rock-salt YSe (Fm-3m) / DFT (r2SCAN) / total EPC strength λ 1.062 / electron mean free path at 300 K 2.563 nm
A15 Nb3Sb, at 9 GPa / DFT-PBEsol / total EPC strength λ 0.287 / electron mean free path at 300 K 7.119 nm [expt.: Nb3Sb (Pm-3n) at ambient pressure: electron–phonon coupling constant 0.3 (polycrystal, by McMillan's formula, McMillan equation)]
bcc tantalum, at 3 GPa / DFT (r2SCAN) / total EPC strength λ 0.993 / electron mean free path at 300 K 3.519 nm [expt.: Ta (Im-3m) at ambient pressure: electron–phonon coupling constant 0.78 (inversion of superconducting tunnelling spectra)]
fluorite-type platinum dialuminide / DFT (r2SCAN) / total EPC strength λ 0.432 / electron mean free path at 300 K 13.21 nm
cubic potassium (Im-3m, cubic) / DFT (r2SCAN) / total EPC strength λ 0.100 / electron mean free path at 300 K 67.72 nm [expt.: electron–phonon coupling constant 0.13 (empirical, from tunnelling, Tc and specific heat)]
tetragonal zirconium dihydride, -1.2% uniaxial strain along [100] / DFT (r2SCAN) / total EPC strength λ 0.227 / electron mean free path at 300 K 12.98 nm
RuB2-type osmium diboride, -1.2% biaxial strain in the (010) plane / DFT-PBEsol / total EPC strength λ 0.474 / electron mean free path at 300 K 6.719 nm [expt.: unstrained OsB2 (orthorhombic, Pmmn): electron–phonon coupling constant 0.41 (ceramic, by McMillan's formula, heat capacity and Tc)]
beta-brass (CuZn), at 4 GPa / DFT (r2SCAN) / total EPC strength λ 0.273 / electron mean free path at 300 K 20.25 nm